Calculated properties

Crystal  Space group  System  observed  Method  Theoretical band gap [eV]
IrIn$_{3}$ intermetallic  Pnma  (010) facet, 4.2 Å thick  bulk IrIn3 (P42/mnm): band gap = 0 eV (metallic, no gap)  DFT-r2SCAN  0.00
Mn2ZnC  R-3m  (11-20) surface, 7.0 Å film  -  PBEsol+DMFT  0.00
D019 Fe3Ga  P63/mmc  (10-10) surface, 8.8 Å film  -  HSEsol  0.00
beryllium cadmium selenide (Be$_{2}$CdSe$_{3}$)  Fdd2  (010) facet, 11.6 Å thick  -  DFT-HSE06  3.35
(010) BaO$_{6}$Cl$_{2}$ surface  Fdd2  6.7 Å thick  -  DFT-HSE06  7.09
niobium nickel germanide (NbNiGe)  I4/mmm  (001) facet, 12.9 Å thick  -  DFT-HSE06  0.00
WAgCu  I4mm  (100) surface, 10.9 Å film  -  DFT-PBEsol  0.00
strontium indium arsenide (Sr$_{3}$In$_{2}$As$_{4}$)  C2/m  -  -  DFT-HSE06  0.87